{"formula": "LaCuPb", "sg": "P6₃mc, hexagonal", "case": "-1.5% biaxial strain in the (10-10) plane", "xc": "HSE06 hybrid DFT", "electronic density of states near the Fermi level (within about 0.2 eV) [states/eV per atom]": 0.134, "strain energy [meV atom⁻¹]": 4.176, "average of the two in-plane principal stresses (tension taken as positive) [GPa]": -1.771}
{"formula": "TaCo₂", "sg": "Fd3̄m, cubic", "xc": "MACE-MPA-0 (machine-learned potential)", "lowest zone-center optical phonon frequency (negative if imaginary) [1/cm]": 68.74}
{"formula": "CaHgZnSi2", "sg": "I-4m2", "xc": "mBEEF", "electronic density of states near the Fermi level (within about 0.2 eV) [states/eV per atom]": 0.159}
{"formula": "SnBi2ZrO6", "sg": "R3", "xc": "MACE-MPA-0+D3(BJ) (machine-learned potential)", "average volume per atom [Å^3/atom]": 15.6}
{"formula": "hcp Al", "case": "+1.6% uniaxial strain along [0001], other dimensions held", "xc": "OFR2", "remark": "doubtful: the k-mesh, or the interpolation on it, may be too coarse", "strain energy [meV atom⁻¹]": 2.708, "stress along the uniaxial loading direction (positive for tension) [GPa]": 2.814}
{"formula": "Ta₂Ge", "sg": "I4/mmm, tetragonal", "xc": "DFT (PBEsol)", "heat of formation [eV per atom]": -0.21}
{"formula": "Pu₂O₂S", "sg": "P3̄m1, trigonal", "xc": "r2SCAN meta-GGA", "average volume per atom [Å^3/atom]": 17.7, "lab value": "volume 18.13 Å³/atom (diffraction)"}
{"formula": "CeSi₂", "sg": "I4₁/amd, tetragonal", "xc": "r2SCAN meta-GGA", "average volume per atom [Å^3/atom]": 19.7}
{"formula": "Ba₂LuRuO₆", "sg": "Fm3̄m, cubic", "case": "started as P-1", "xc": "DFT (PBEsol)", "remark": "not the ground state; doubtful: differences from other cells or methods may come from unequal k-meshes, smearings or other settings", "magnetization M [μB per atom]": 0.29}
{"formula": "ZrTiSe₄", "sg": "P2/m, monoclinic", "xc": "r2SCAN+rVV10", "unit-cell parameter a [Å]": 6.122, "b-axis lattice constant [Å]": 3.679, "c [Å]": 6.375, "crystal density [g/cm^3]": 5.262, "⟨dNN⟩ [Å]": 2.595, "β (conventional cell) [°]": 90.04}
{"formula": "NaBiHf₂O₆", "sg": "C2/m, monoclinic", "case": "on the lattice of NaBiTi2O6", "xc": "DFT (PBEsol)", "calculated E_gap [eV]": 2.92}
{"formula": "CoPdSi₄", "sg": "P4/mmm, tetragonal", "xc": "PET-OMat-S (machine-learned potential)", "heat of formation [eV per atom]": -0.35}
{"formula": "Cs2ScCl5", "sg": "P4/mmm", "xc": "DFT (PBEsol)", "remark": "doubtful", "directional harmonic mean hole mass ⟨1/mh*⟩⁻¹ [m₀]": 1.644}
{"formula": "ZrIn2", "sg": "I41/amd", "xc": "PET-OMat-S (machine-learned potential)", "average volume per atom [Å^3/atom]": 22.6}
{"formula": "CrAu₂", "sg": "I4/mmm, tetragonal", "xc": "PBEsol+DMFT", "maximum PM-phase persistent d-shell moment [μB]": 4.257, "highest instantaneous on-site magnetic moment of the d electrons [μB]": 4.354}
{"formula": "Nb₃In", "sg": "P6₃/mmc, hexagonal", "xc": "MACE-MPA-0 (machine-learned potential)", "heat of formation [eV per atom]": 0.06}
{"formula": "Mg₂Hf₂SnO₈", "sg": "C2/m, monoclinic", "xc": "DFT (PBEsol)", "calculated direct band gap [eV]": 3.745}
{"formula": "C₈H₈N₁₈O₈", "sg": "P1̄, triclinic", "case": "+2% biaxial strain in the (001) plane", "xc": "PBE0", "calculated E_gap [eV]": 3.68}
{"formula": "Sc₆AlGaO₂", "sg": "Fmmm, orthorhombic", "xc": "MACE-MPA-0 (machine-learned potential)", "average volume per atom [Å^3/atom]": 17.2}
{"formula": "V₂AlN", "sg": "P6₃/mmc, hexagonal", "xc": "DFT (PBEsol)", "heat of formation [eV per atom]": -0.90}
{"formula": "CeFe2Mg3", "sg": "P6/mmm", "xc": "r2SCAN meta-GGA", "remark": "doubtful", "heat of formation [eV per atom]": 0.29}
{"formula": "CsIn₃", "sg": "I4̄m2, tetragonal", "xc": "r2SCAN meta-GGA", "remark": "doubtful: the gap is so narrow that the bands may be crossed or inverted", "calculated E_gap [eV]": 0.14}
{"formula": "MgCu₂F₁₂", "sg": "P4̄m2, tetragonal", "case": "at 1 GPa", "xc": "PBEsol+D3(BJ)", "calculated E_gap [eV]": 0.00}
{"formula": "MgHg3Se2Te2", "sg": "Cmm2", "xc": "r2SCAN meta-GGA", "average volume per atom [Å^3/atom]": 31.8}